DFT results

At the PBEsol level, rocksalt ZrN (Fm-3m, cubic) shows a volume of 12 Å³/atom. In experiments on it, the volume is 11.99 Å³/atom (diffraction).
According to PET-OMat-S (machine-learned potential), MoRu9 (P-6m2, hexagonal) has a volume of 14 Å³/atom.
According to CHGNet 0.3.0 (machine-learned potential), RuCoSi4 (R-3m) (at 1.5 GPa) has a volume of 14 Å³/atom.
At the MACE-MPA-0 (machine-learned potential) level, PbAl2TiO6 (P4/mmm, tetragonal) shows a volume of 10 Å³/atom.
At the SevenNet-l3i5 (machine-learned potential) level, ordered Zr0.5Hf0.5O2 (P21212, orthorhombic) shows a volume of 13 Å³/atom.
At the r2SCAN level, Na2SrSnS4 (I-42m, tetragonal) shows a volume of 25 Å³/atom. In the lab, Na2SrSnS4 (R3c) shows a volume of 24.32 Å³/atom (296 K, diffraction).
According to MACE-MPA-0 (machine-learned potential), Pb2ZrSnO6 (P4mm, tetragonal) has a volume of 15 Å³/atom.
At the PET-OMat-S+D3(BJ) (machine-learned potential) level, ordered Cd0.75Hg0.25Te (P-43m, cubic) (+2% biaxial strain in the (001) plane) shows a volume of 35 Å³/atom.
At the PET-OMat-S (machine-learned potential) level, ordered Sn0.125Si0.375Ge0.5 (Cm, monoclinic) (+1.5% biaxial strain in the (100) plane) shows a volume of 24 Å³/atom.
According to PBE+D3(BJ), zincblende CdO has a volume of 17 Å³/atom. As measured, CdO (Fm-3m) has a volume of 12.95 Å³/atom (diffraction).
According to PBEsol, δ2-MoN (-1.6% biaxial strain in the (11-20) plane) has a volume of 10 Å³/atom. Measurements on unstrained MoN (P63mc) find a volume of 10.01 Å³/atom (diffraction).
According to PBEsol, BaSrHf2O6 (P4/mmm, tetragonal) (-1.5% biaxial strain in the (110) plane) has a volume of 14 Å³/atom.
At the PBEsol level, In7P3Sb4 (R3m, rhombohedral) shows a volume of 31 Å³/atom.
According to SevenNet-l3i5 (machine-learned potential), perovskite-type Mn4C (-3% biaxial strain in the (111) plane) has a volume of 10 Å³/atom.
According to LDA, CoCu (P63/mmc, hexagonal) has a volume of 11 Å³/atom.
At the PBE level, Mn2FeNi (P4/mmm, tetragonal) (-2.25% uniaxial strain along [110]) shows a volume of 12 Å³/atom.
At the r2SCAN level, fcc Co shows a volume of 11 Å³/atom. In experiments on it, the volume is 11.13 Å³/atom (291 K, diffraction).
At the PBE level, ZrTaGe2Si2 (C2, monoclinic) shows a volume of 16 Å³/atom.
According to SevenNet-0 (machine-learned potential), HfSiO4 (Ima2, orthorhombic) (-0.5% uniaxial strain along [100]) has a volume of 25 Å³/atom. In experiments on unstrained HfSiO4 (I41/amd), the volume is 10.73 Å³/atom (diffraction).
According to r2SCAN, ZrTaCN (P4/mmm) has a volume of 12 Å³/atom.
According to LAK, CuAlTe2 (P3m1, trigonal) (-2% biaxial strain in the (0001) plane) has a volume of 28 Å³/atom.
According to PET-OMat-S (machine-learned potential), ZnZr2 (I4/mmm, tetragonal) has a volume of 21 Å³/atom.
At the PBE level, ordered Hg0.5Zn0.5Te (R3m, rhombohedral) (+3.6% biaxial strain in the (11-20) plane) shows a volume of 35 Å³/atom.
According to r2SCAN, Li7VAs4 (C2/c, monoclinic) has a volume of 18 Å³/atom.
At the GFN1-xTB (tight binding) level, ordered AlAs0.25P0.75 (P-43m, cubic) shows a volume of 21 Å³/atom.
According to PBEsol, Ge2SeTe (Cm) (+2% biaxial strain in the (010) plane) has a volume of 25 Å³/atom.
According to MACE-MPA-0 (machine-learned potential), Cu2InAlO4 (P-3m1, trigonal) (-0.5% uniaxial strain along [0001]) has a volume of 12 Å³/atom.
According to GFN1-xTB (tight binding), AlB5N3P3 (P-6m2, hexagonal) (remark: doubtful: it relaxed to a cell whose proportions differ from the given one's by over 8%) has a volume of 12 Å³/atom.
At the EAM (force field) level, AuPd4 (R-3m, rhombohedral) shows a volume of 15 Å³/atom.
At the PET-MAD-S 1.6 (machine-learned potential) level, BAl3Sb4 (Pmm2, orthorhombic) shows a volume of 26 Å³/atom.
At the r2SCAN level, ordered InAs0.5Sb0.5 (P3m1, trigonal) (at 4.5 GPa) shows a volume of 29 Å³/atom.
According to PET-OMat-S (machine-learned potential), Al3BP4 (Cm, monoclinic) has a volume of 18 Å³/atom.